PET-MAD-S 1.6 (machine-learned potential) predicts that WZr2SiGe [Pmc2_1] (2/2 superlattice) has a volume per atom of 17 Å³/atom.
PBEsol predicts that KGdS2 [R-3m] has an E_form of -1.9 eV per atom.
LDA gives zinc-blende BP a volume per atom of 11 Å³/atom. In the lab, BP (F-43m) shows a volume of 11.68 Å³/atom (diffraction).
mBEEF predicts that ZnSrPF [P4/nmm] has a computed bandgap of 1.3 eV.
PET-OMat-S (machine-learned potential) predicts that Sn2Ag3Cu3 [P2_1/m] (2/2 superlattice) has a GH of 21.80 GPa, an E_Hill of 60.22 GPa, a VRH Poisson's ratio of 0.381, a polycrystalline longitudinal sound velocity of 3.528 km s⁻¹, a vt (polycrystal) of 1.546 km s⁻¹ and a Debye temperature (elastic) of 201.7 K.
r²SCAN predicts that L12 TiIr3 [Pm-3m] has a volume per atom of 14 Å³/atom. Measurements on it find a volume of 14.36 Å³/atom (diffraction).
r²SCAN gives NiCoWMo [P4/mmm] (2/2 superlattice) (remark: doubtful) a volume per atom of 13 Å³/atom.
HSE06+D3(BJ) gives an ultrathin sheet of Ti2PSe2 (bilayer, 180° twist, Se on top of P) a DOS within ~0.2 eV of EF of 0.323 states/eV per atom.